DFT results

Crystal & Symmetry & Case & Functional & Computed largest gap near EF [eV] & Computed energy separation between the highest filled and lowest empty states [eV] & measured \\
\hline
Ba₂TlPCl₂ & P6̄m2 & point defect Cl_P⁰, 24-atom supercell & r²SCAN & 0.685 & 0.322 & - \\
Ga8TeSe6S & P3m1 & neutral Se vacancy (site 5 of 6), 48-atom cell & HSE06+D3(BJ) & 0.780 & 0.780 & - \\
SrIn₂O₄ & Fd3̄m & point defect N_O, 1/16 substitution & r²SCAN+D3(BJ)-ATM & 1.252 & 1.252 & undoped SrIn2O4 (orthorhombic, Pnma): band gap = 3.8 eV (powder, UV-vis diffuse reflectance) \\
ordered In₀.₅Ga₀.₅AlO₃ & R3m & point defect Ge_Ga, 1/4 substitution & vdW-DF-cx & 2.062 & 0.000 & - \\